Calculated properties

We ran PBE+D3(BJ) on rhombohedral InGaSSe in R3m, no. 160 and found that its unit cell dimension a is 3.801 Å and its c-axis lattice parameter is 24.07 Å.
We ran GGA-PBE on PtPdSi in I-4m2 and found that its unit cell dimension a is 4.084 Å, its c-axis lattice parameter is 5.649 Å, its mass per unit volume is 11.62 g/cm3, its mean nearest-neighbour distance is 2.483 Å and its minimum interatomic distance is 2.483 Å.
We ran r²SCAN on orthorhombic Ta₂W₃Ge₂Si₈ in Fmm2, no. 42 and found that its unit cell dimension a is 4.609 Å, its length of lattice vector b is 23.04 Å and its c-axis lattice parameter is 7.995 Å.
As measured, AlAs (F-43m) has a = 5.66 Å (298 K). When AlAs is calculated with r²SCAN, the unit cell dimension a is 5.676 Å.
When orthorhombic BaPbZr₂O₆ in Pmm2, no. 25 is calculated with GGA-PBEsol, the unit cell dimension a is 4.171 Å, the length of lattice vector b is 8.333 Å and the c-axis lattice parameter is 4.203 Å.
In experiments on NaYS2 (R-3m), a = 3.968, c = 19.89 Å (powder, diffraction). When rhombohedral NaYS₂ in R3̄m, no. 166 is calculated with r²SCAN, the unit cell dimension a is 3.972 Å and the c-axis lattice parameter is 19.82 Å.
Measurements on BaTiO3 (Amm2) find a = 3.99, b = 5.669, c = 5.682 Å (diffraction, on the paper's own axes). We ran LDA on orthorhombic BaTiO₃ (+1% biaxial strain in the (001) plane) and found that its unit cell dimension a is 3.974 Å, its length of lattice vector b is 5.661 Å and its c-axis lattice parameter is 5.600 Å.
We ran GGA-PBE on the point defect Cd_Na (14-fold site) in α-NaHg (doped with 6.25% cadmium) and found that its unit cell dimension a is 7.113 Å, its length of lattice vector b is 11.02 Å, its c-axis lattice parameter is 5.348 Å, its average distance from the impurity site to the 14 nearest atoms is 3.448 Å and its ΔV_atom/V_atom is -1.339 %.
We ran GGA-PBEsol on the point defect Al_Si in monoclinic GeSiN₂O in Cm, no. 8 (doped with 16.7% aluminum) and found that its unit cell dimension a is 5.693 Å, its length of lattice vector b is 9.230 Å, its c-axis lattice parameter is 5.047 Å, its average distance from the impurity site to the 4 nearest atoms is 1.825 Å and its ΔV_atom/V_atom is 2.571 %.
When MnSe in R-3m is calculated with GGA-PBEsol, the unit cell dimension a is 3.751 Å and the c-axis lattice parameter is 9.147 Å.
We ran rev-vdW-DF2 on orthorhombic CoCrS₂Br₂ in Pmm2, no. 25 and found that its unit cell dimension a is 3.448 Å, its length of lattice vector b is 4.570 Å, its c-axis lattice parameter is 7.921 Å, its mass per unit volume is 4.455 g/cm3, its mean nearest-neighbour distance is 2.347 Å and its average layer-to-layer distance is 7.921 Å.
We ran GGA-PBE on rhombohedral Zn₅S₄Se in R3m, no. 160 and found that its unit cell dimension a is 3.892 Å, its c-axis lattice parameter is 47.68 Å, its mass per unit volume is 4.255 g/cm3, its mean nearest-neighbour distance is 2.367 Å and its minimum interatomic distance is 2.350 Å.
We ran LDA on trigonal InGa₅As₃Sb₃ in P3m1, no. 156 and found that its unit cell dimension a is 4.162 Å and its c-axis lattice parameter is 20.61 Å.
We ran r²SCAN on Ge substituting for Al in B2 RuAl in Pm-3m (1 in 16) and found that its unit cell dimension a is 2.982 Å, its average distance from the impurity site to the 8 nearest atoms is 2.554 Å and its ΔV_atom/V_atom is 0.005 %.
When trigonal Ga₆N₅P in P3m1, no. 156 is calculated with r²SCAN, the unit cell dimension a is 3.285 Å and the c-axis lattice parameter is 16.29 Å.
We ran GGA-PBE on the point defect Ga_Si in rhombohedral MgSiO₃ in R32, no. 155 (site fraction 1/8) and found that its unit cell dimension a is 4.927 Å, its c-axis lattice parameter is 13.02 Å, its average distance from the impurity site to the 6 nearest atoms is 2.011 Å and its ΔV_atom/V_atom is 2.204 %.
When monoclinic WSeS in C2/m, no. 12 is calculated with r2SCAN+D3(BJ), the unit cell dimension a is 26.20 Å, the length of lattice vector b is 3.232 Å and the c-axis lattice parameter is 5.584 Å.
We ran GGA-PBE on monoclinic Ag₃Cu₅O₄ in P2/m, no. 10 and found that its unit cell dimension a is 4.386 Å, its length of lattice vector b is 5.943 Å and its c-axis lattice parameter is 7.121 Å.
We ran GGA-PBEsol on monoclinic HfTiV₂O₈ in Cm, no. 8 and found that its unit cell dimension a is 10.55 Å, its length of lattice vector b is 3.855 Å, its c-axis lattice parameter is 7.475 Å, its mass per unit volume is 5.359 g/cm3, its mean nearest-neighbour distance is 1.862 Å and its β angle of the conventional unit cell is 111.5 deg.
When an ultrathin sheet of MoTe₄Br is calculated with GGA-PBEsol, the unit cell dimension a is 6.768 Å, the length of lattice vector b is 15.71 Å and the thickness between the outermost atoms is 4.547 Å.
We ran GGA-PBEsol on orthorhombic MgCd₂Zn₂Te₅ in Imm2, no. 44 and found that its unit cell dimension a is 4.448 Å, its length of lattice vector b is 4.454 Å, its c-axis lattice parameter is 31.76 Å, its mass per unit volume is 5.373 g/cm3, its mean nearest-neighbour distance is 2.705 Å and its minimum interatomic distance is 2.653 Å.
We ran GGA-PBEsol on the point defect Sn_Al in cubic Co₄Ti₃Al in Im3̄m, no. 229 (site fraction 1/4) and found that its unit cell dimension a is 5.849 Å, its average distance from the impurity site to the 8 nearest atoms is 2.595 Å and its ΔV_atom/V_atom is 1.664 %.
When F substituting for O (site 5 of 5) in Y2GeSiO7 in Cm (1 in 21) is calculated with GGA-PBE, the unit cell dimension a is 7.018 Å, the length of lattice vector b is 9.157 Å, the c-axis lattice parameter is 4.909 Å, the mean separation between the doped site and its nearest neighbour (NN) is 1.710 Å and the ΔV_atom/V_atom is 0.139 %.
When I substituting for Se (site 1 of 2) in Cd3SeTe2 in P3m1 (1 in 6) is calculated with GGA-PBEsol, the unit cell dimension a is 4.541 Å, the c-axis lattice parameter is 22.14 Å, the average distance from the impurity site to the 4 nearest atoms is 3.062 Å and the ΔV_atom/V_atom is 2.445 %.
When tetragonal LuCu₅ in I4̄m2, no. 119 (-2% biaxial strain in the (001) plane) is calculated with GGA-PBEsol, the unit cell dimension a is 4.776 Å and the c-axis lattice parameter is 6.994 Å.
When the point defect N_O (6-fold site) in tetragonal SrRuO₃ in I4/mcm, no. 140 (doped with 16.7% nitrogen) is calculated with r²SCAN, the unit cell dimension a is 5.641 Å, the c-axis lattice parameter is 7.627 Å, the average distance from the impurity site to the 2 nearest atoms is 1.789 Å and the ΔV_atom/V_atom is -0.422 %.
When the point defect Bi_Ti in 1T-TiSe₂ in P3̄m1, no. 164 (site fraction 1/9) is calculated with PBE+D3(BJ), the unit cell dimension a is 3.580 Å, the c-axis lattice parameter is 5.805 Å, the average distance from the impurity site to the 6 nearest atoms is 2.794 Å and the ΔV_atom/V_atom is 5.077 %.
We ran GGA-PBE on Al substituting for Zn (site 1 of 3) in MgZn3O4 in P3m1 (1 in 12) and found that its unit cell dimension a is 3.287 Å, its c-axis lattice parameter is 10.54 Å, its average distance from the impurity site to the 4 nearest atoms is 1.823 Å and its ΔV_atom/V_atom is -0.176 %.
We ran r²SCAN on Mg2CdSe2S in Cmc21 and found that its unit cell dimension a is 12.54 Å, its length of lattice vector b is 7.262 Å and its c-axis lattice parameter is 6.805 Å.
We ran GGA-PBE on the point defect Al_Zn (site 1 of 5) in trigonal MgZn₅O₆ in P3m1, no. 156 (site fraction 1/15) and found that its unit cell dimension a is 3.288 Å, its c-axis lattice parameter is 15.82 Å, its average distance from the impurity site to the 4 nearest atoms is 1.817 Å and its ΔV_atom/V_atom is -0.204 %.
We ran r2SCAN+D3(BJ) on the point defect Sb_S (next to 3 W) in hexagonal TaWS₄ in P6̄m2, no. 187 (doped with 6.25% antimony) and found that its unit cell dimension a is 3.263 Å, its c-axis lattice parameter is 12.43 Å, its average distance from the impurity site to the 3 nearest atoms is 2.771 Å and its ΔV_atom/V_atom is 2.217 %.
We ran GGA-PBE on an ultrathin sheet of Bi₂Te₃ and found that its unit cell dimension a is 4.417 Å, its length of lattice vector b is 7.658 Å, its mean nearest-neighbour distance is 3.116 Å, its thickness between the outermost atoms is 7.566 Å and its average distance from Te to its 3 nearest neighbors is 3.145 Å.